Calculated properties

| Crystal | Symmetry | Case | Method | Calculated Eg [eV] | measured |
|---|---|---|---|---|---|
| CuPt-ordered GaAlAs2 | R3m, No. 160 | under biaxial strain of +1.5% in the (0001) plane, other dimensions fixed | HSE06 | 1.43 | - |
| Ag2O3 | Fdd2 | - | revM06 | 3.66 | - |
| cubic Sc3InN4 | Pm-3m, No. 221 | 6 GPa | OFR2 | 0.51 | - |
| Ti2NbPt | Fm-3m | - | PBEsol+DMFT | 0.00 | - |
| cubic MgCd3 | Pm-3m, No. 221 | lattice fixed to that of MgIn3 | MN12-SX | 0.00 | unstrained MgCd3 (DO_19, P63/mmc): band gap = 0 eV (a metal, no gap) |
| cubic Mo6RuAl | Pm-3, No. 200 | - | vdW-DF-cx | 0.00 | - |
| cubic HfTaAl4 | F-43m, No. 216 | lattice fixed to that of HfZrAl4 | r2SCAN | 0.00 | - |
| rhombohedral K5H4F | R-3m, No. 166 | - | AM05 | 3.36 | - |
| MnP-type PdSi | - | -2% (001) biaxial strain | r2SCAN+SOC | 0.00 | unstrained PdSi (B31, Pnma): band gap = 0 eV (a metal, no gap) |
| tetragonal Cd2SSe | I41/amd, No. 141 | +0.75% (001) biaxial strain | HISS | 0.99 | - |
| monoclinic LiSO3F | C2/m, No. 12 | -1.5% (001) biaxial strain | DD-RSH-CAM | 12.07 | - |
| monoclinic CuCdAlS3 | Cm, No. 8 | -2% (001) biaxial strain | DSH | 2.64 | - |
| Ti2MoNi | P4/mmm | - | PBEsol+DMFT | 0.00 | - |
| orthorhombic HgZn2SSe2 | Imm2, No. 44 | - | PBE0 | 2.03 | - |
| Ag | Fm-3m | -2% uniaxial strain along [110] | HSE06 | 0.00 | unstrained Ag (Fm-3m): band gap = 0 eV (a metal, no gap) |
| HfTe | I41md | - | SOGGA11 | 0.00 | - |
| orthorhombic InZnRhO4 | Imma, No. 74 | - | GW (G₀W₀@HSE06) | 2.71 | - |
| hexagonal Li2Cu2SeTe | P-6m2, No. 187 | - | HSEsol | 0.85 | - |
| tetragonal Ta2Au | I4/mcm, No. 140 | lattice fixed to that of Zr2Au | HSE06 | 0.00 | - |
| tetragonal K2ZnO2 | I4/mmm, No. 139 | - | r2SCAN | 2.46 | - |
| hexagonal CaMoN2 | P63/mmc, No. 194 | - | HSE06 | 0.44 | - |
| Pb3SnSeTe3 | P4/mmm | +2% biaxial strain in the (001) plane | GAM | 0.32 | - |
| cubic TiRuFeGe | F-43m, No. 216 | +3% uniaxial deformation along [001], cell otherwise fixed | HSE06 | 1.28 | - |
| trigonal RbCu3SSe | P3m1, No. 156 | lattice fixed to that of CsCu3SSe | LDA | 1.27 | - |